When a (001)-oriented film of Ag$_2$Sc (ca. 14 Å thick, outermost silver exchanged for gold) is calculated with r2SCAN meta-GGA, the work function is 4.83 eV.
We ran DFT (PBE) on a Cu dopant on a Mg site in ordered Cd$_{0.5}$Mg$_{0.5}$O (No. 156) (1 out of 9) and found that its cell parameter a is 3.445 Å, its c-axis length is 5.661 Å, its average of the 4 shortest interatomic distances from the doping site is 2.064 Å and its relative change in mean atomic volume is 0.010 %.
When face-centered cubic palladium (111) (11.2 Å thick film) is calculated with r2SCAN meta-GGA (remark: doubtful: it includes the strain energy of another functional's geometry), the surface energy σ is 1.54 J/m2. Experimentally, Pd (fcc, Fm-3m) has a mean surface energy of 2.1 J/m².
When the (010) surface plane of Ta$_2$O$_5$ (ditantalum pentoxide) (No. 59) (19.7 Å thick film) is calculated with DFT (PBE), the E$_{vac}$ − E$_{CBM}$ is 4.53 eV. In the lab, Ta2O5 (phase not stated) shows an electron affinity of 3.3 eV.
When Al$_4$O$_8$Si (001) (No. 12) (7.4 Å thick film) is calculated with DFT (PBEsol), the surface energy σ is 1.69 J/m2.
When YTaMo4 (F-43m) is calculated with DFT (PBEsol), the crystal density is 10.15 g/cm3, the average distance from each atom to its closest neighbor is 2.815 Å, the cell parameter a is 7.535 Å and the average distance between Mo and its 6 nearest neighbours is 2.664 Å.
We ran r²SCAN+D3(BJ)-ATM on a Pt dopant on a Pd site in PdAs$_2$ (palladium diarsenide) (No. 15) (1 out of 18) (remark: doubtful: it includes the strain energy of another functional's geometry) and found that its substitution energy is -0.30 eV.
We ran r2SCAN meta-GGA on a Sn dopant on an As site in ilmenite-type lithium metaarsenate (25% Sn-doped) and found that its total spin magnetic moment of the cell is 1 μ_B and its highest spin magnetic moment among all atomic sites is 0.164 μ_B.
We ran PW91 on Cs$_2$Se$_3$ (100) (No. 36) (16.2 Å thick film) and found that its ionization potential is 4.45 eV.
When AlGa$_2$In$_2$Sb$_5$ (No. 8) is calculated with MACE-MPA-0 (machine-learned potential), the Θ$_D$ (elastic) is 214.8 K.
We ran DFT (PBEsol) on Heusler Co2MnGa (Fm-3m) and found that its D(E) averaged from about 0.4 eV below to about 0.4 eV above E$_F$ is 0.611 states/eV per atom, its spin polarization P close to the Fermi level is 63.62 % and its highest spin magnetic moment among all atomic sites is 2.575 μ_B. As measured, Co2MnGa (Fm-3m) has an ordered moment of 3 μB (L21, for Mn).
We ran SCAN on a neutral Ga interstitial in InGaN2 (P3m1) (48-atom cell) (remark: doubtful: the moment doesn't fit the electron count, so bands are partly filled on this k-mesh) and found that its theoretical largest energy gap near the Fermi level is 0.573 eV and its theoretical energy gap between occupied and unoccupied states is 0.000 eV. Experiment gives In0.5Ga0.5N (alloy, wurtzite, P63mc) a band gap of 1.75 eV (film, 295 K, optical absorption).